1. HfZr$_{5}$N$_{6}$ (P$\bar{6}$m2), -2.4% (11$\bar{2}$0) biaxial strain: DFT (PBE) DOS within ~0.4 eV of E$_{F}$ 0.244 states/eV per atom, strain energy per atom 25.40 meV/atom, mean in-plane stress σ$_{∥}$ (positive = tensile) -14.27 GPa
2. LiI (Fm$\bar{3}$m): DFT-LDA average volume per atom 24.5 A^3/atom; vs measured: volume 27.00 Å³/atom (diffraction)
3. MoN (P6$_{3}$/mmc): DFT (PBEsol) electronic DOS g(E$_{F}$) 0.364 states/eV per atom
4. PdNi (Pmmn), spins alternating (010) planes: r2SCAN meta-GGA magnetic moment per atom 0.00 μ_B/atom